First-principles data

- monoclinic indium gallium oxide InGaO₃ [Cm, #8], +1% uniaxial strain along [010]: PBEsol length of lattice vector a 12.16 Å, cell parameter along the b axis 3.208 Å, lattice parameter c 6.412 Å, calculated density 6.428 g/cm³, mean nearest-neighbor separation 1.956 Å, shortest Ga–X distance (X in the first shell) 1.879 Å
- monoclinic Zn₄Cd₄STe₇ [Cm, #8], -2% biaxial strain in the (100) plane: PBE length of lattice vector a 19.61 Å, cell parameter along the b axis 4.365 Å, lattice parameter c 14.60 Å, calculated density 5.518 g/cm³, mean nearest-neighbor separation 2.643 Å, shortest Zn–X distance (X in the first shell) 2.417 Å
- Li7NbO6 [R3], +2% biaxial strain in the (0001) plane: PBEsol length of lattice vector a 5.631 Å, lattice parameter c 14.33 Å, calculated density 3.006 g/cm³, mean nearest-neighbor separation 1.945 Å, shortest Nb–X distance (X in the first shell) 1.982 Å, longest Nb–neighbour distance in the first coordination sphere 2.040 Å
- orthorhombic W-Re compound W₃Re [Immm, #71], +0.8% uniaxial strain along [010]: r2SCAN length of lattice vector a 3.143 Å, cell parameter along the b axis 4.497 Å, lattice parameter c 8.903 Å, calculated density 19.47 g/cm³, mean nearest-neighbor separation 2.717 Å, shortest W–X distance (X in the first shell) 2.710 Å
- trigonal gallium indium nitride Ga₅InN₆ [P3m1, #156]: r2SCAN length of lattice vector a 3.238 Å, lattice parameter c 15.91 Å, calculated density 6.293 g/cm³, mean nearest-neighbor separation 1.957 Å, shortest N–X distance (X in the first shell) 1.923 Å, longest N–neighbour distance in the first coordination sphere 2.177 Å
- cubic Ni-Cu-Sn compound Ni₂CuSn [F4̄3m, #216], at 2 GPa: PBE length of lattice vector a 5.978 Å, calculated density 9.316 g/cm³, mean nearest-neighbor separation 2.589 Å, shortest Ni–X distance (X in the first shell) 2.589 Å, longest Ni–neighbour distance in the first coordination sphere 2.589 Å, relative volume change -1.326 %
- tetragonal GeSiO₄ [I4₁md, #109], -1% biaxial strain in the (001) plane: PBEsol length of lattice vector a 6.035 Å, lattice parameter c 5.609 Å, calculated density 5.355 g/cm³, mean nearest-neighbor separation 1.790 Å, shortest Ge–X distance (X in the first shell) 1.857 Å, longest Ge–neighbour distance in the first coordination sphere 1.883 Å
- monoclinic Ti-Mo-Pt-Ni compound TiMoPt₂Ni₂ [C2/m, #12], +2% biaxial strain in the (001) plane: PBE length of lattice vector a 8.966 Å, cell parameter along the b axis 2.816 Å, lattice parameter c 7.414 Å, calculated density 12.59 g/cm³, mean nearest-neighbor separation 2.639 Å, shortest Ti–X distance (X in the first shell) 2.711 Å
- rhombohedral Ca-Mg-Co compound Ca₂MgCo₉ [R3m, #160]: PBE length of lattice vector a 4.985 Å, lattice parameter c 23.74 Å
- monoclinic calcium gallium carbide CaGa₂C₂ [P2/m, #10]: r2SCAN length of lattice vector a 4.224 Å, cell parameter along the b axis 3.253 Å, calculated density 4.607 g/cm³, β (conventional cell) 105.9 °
- Ge2SbScTe5 [P3m1]: rev-vdW-DF2 length of lattice vector a 4.215 Å, lattice parameter c 17.05 Å, calculated density 6.014 g/cm³, mean nearest-neighbor separation 2.932 Å
- trigonal MoNbCSi [P3m1, #156], P3m1 order with 14% unlike pairs: r2SCAN length of lattice vector a 2.999 Å, lattice parameter c 6.780 Å, calculated density 7.198 g/cm³, mean nearest-neighbor separation 2.305 Å
- NiFe [R-3m]: PBEsol length of lattice vector a 2.473 Å, lattice parameter c 12.21 Å, calculated density 8.821 g/cm³, mean nearest-neighbor separation 2.473 Å; vs expt.: NiFe (tetrataenite, P4/mmm): density = 8.28 g/cm³
- Pt3NiGeSi3 [Pm], +0.8% biaxial strain in the (001) plane: PBE length of lattice vector a 5.589 Å, cell parameter along the b axis 3.620 Å, lattice parameter c 5.985 Å, calculated density 10.98 g/cm³, mean nearest-neighbor separation 2.399 Å, shortest Pt–X distance (X in the first shell) 2.365 Å
- brookite TiO₂ [Pbca, #61], +2.4% biaxial strain in the (001) plane: PBEsol length of lattice vector a 5.254 Å, cell parameter along the b axis 9.405 Å, lattice parameter c 5.318 Å, calculated density 4.037 g/cm³, mean nearest-neighbor separation 1.904 Å, shortest O–X distance (X in the first shell) 1.880 Å; vs expt.: TiO2 (Pbca): a = 5.145, b = 9.184, c = 5.447 Å (diffraction, on the paper's own axes); unstrained TiO2 (brookite, Pbca): density = 4.14 g/cm³ (specific gravity of mineral)
- orthorhombic SiGe [Pmma, #51], -2.4% uniaxial strain along [001]: PBEsol length of lattice vector a 3.953 Å, cell parameter along the b axis 3.964 Å, lattice parameter c 5.419 Å, calculated density 3.940 g/cm³, mean nearest-neighbor separation 2.381 Å, shortest Ge–X distance (X in the first shell) 2.399 Å